Crystal & Symmetry & Case & Theory & Remark & Result & measured \\
\hline
Li2 Mo1 Na1 O4 & I-4 & - & LAK & - & largest single-site spin moment (m_max) 0.718 μ_B & - \\
V2AgO6 & P-1 & - & r²SCAN & - & largest single-site spin moment (m_max) 0.471 μ_B; median optical excitation energy 4.826 eV & - \\
KNiGaF6 & P312 & spins up-up-down & PBEsol & - & largest single-site spin moment (m_max) 1.668 μ_B; relative energy E_rel (ferromagnetic start = 0) -0.620 meV per Ni atom & - \\
Fe2 In1 O6 Ta1 & R3 & - & PBEsol & doubtful: differences from other cells or methods may come from unequal k-meshes, smearings or other settings & largest single-site spin moment (m_max) 3.308 μ_B & - \\
Pu2O2S & P-3m1 & +2.4% uniaxial strain along [0001] & r²SCAN & - & largest single-site spin moment (m_max) 4.953 μ_B; elastic strain energy 4.285 meV atom⁻¹; uniaxial stress (tension positive) 3.389 GPa & - \\
Cs3RbRhO4 & Cm & +3.6% shear strain between [010] and [100] & PBEsol & - & largest single-site spin moment (m_max) 1.525 μ_B; elastic strain energy 1.004 meV atom⁻¹; shear stress τ 0.389 GPa & - \\
RbCrSe2 & R-3m & spins up-up-down-down & HSE06 & - & largest single-site spin moment (m_max) 3.102 μ_B; energy relative to the ferromagnetically initialized state 62.13 meV per Cr atom & - \\
Cr2 Mn1 Se6 Si1 & R3 & +2% equibiaxial strain in (0001), other strain components zero & r²SCAN & - & largest single-site spin moment (m_max) 4.449 μ_B; elastic strain energy 9.225 meV atom⁻¹; mean biaxial stress (tension positive) 3.430 GPa & - \\
Pb4MnSe2Te3 & I4mm & - & PBEsol+U & not the ground state & largest single-site spin moment (m_max) 4.606 μ_B & - \\
Ni1 O6 Sb2 Sr1 & R3 & fixed SrPdSb2O6 cell & HSE06 & - & largest single-site spin moment (m_max) 1.729 μ_B & - \\
C4H24Cl2N8NiO8S4 & P-1 & - & MGGAC & - & largest single-site spin moment (m_max) 1.668 μ_B & - \\
Cs2FeF5 & P4/mmm & on the lattice of Rb2FeF5 & B1WC & - & largest single-site spin moment (m_max) 4.234 μ_B & - \\
MgMn2Hg2Te5 & Cm & on the lattice of MgCd2Hg2Te5 & HSE06 & - & largest single-site spin moment (m_max) 4.528 μ_B & - \\
Mg1 Mn2 Pb1 Te4 & R3m & - & PBEsol & not the ground state & largest single-site spin moment (m_max) 4.428 μ_B & - \\
Cl5 Na2 Ni1 & I4mm & - & mTASK & - & largest single-site spin moment (m_max) 0.937 μ_B & - \\
BaFe2N4O14 & C2/c & - & HSE06 & - & largest single-site spin moment (m_max) 3.556 μ_B & - \\
manganese(III) oxide & R-3 & - & PBEsol & - & largest single-site spin moment (m_max) 4.612 μ_B & Mn2O3 (Pbca): ordered moment 3.5 μB (for Mn, 2 K, neutron powder diffraction) \\
Hf1 Mn2 O9 Pb3 & P-3m1 & - & LDA+U & - & largest single-site spin moment (m_max) 2.915 μ_B & - \\
Be1 Mn1 Se2 & P-4m2 & ferromagnetic alignment & PBEsol & - & largest single-site spin moment (m_max) 4.244 μ_B & - \\
Rb2NiF4 & I4/mmm & spins up-up-down & EV93 & - & largest single-site spin moment (m_max) 1.738 μ_B & - \\
Fe1 Ge2 Se1 Te2 & Immm & - & HSE06 & not the ground state & largest single-site spin moment (m_max) 3.544 μ_B & - \\
MgVF6 & C2/m & -2% biaxial strain in the (100) plane & r²SCAN & - & largest single-site spin moment (m_max) 0.842 μ_B; elastic strain energy 3.303 meV atom⁻¹; mean biaxial stress (tension positive) -2.119 GPa & - \\
vanadium monotelluride & Cmcm & - & HSE06 & - & largest single-site spin moment (m_max) 2.435 μ_B & - \\
H6 Mn1 Na1 Rb1 & F-43m & fixed KNaMnH6 cell & TASK & - & largest single-site spin moment (m_max) 3.374 μ_B & - \\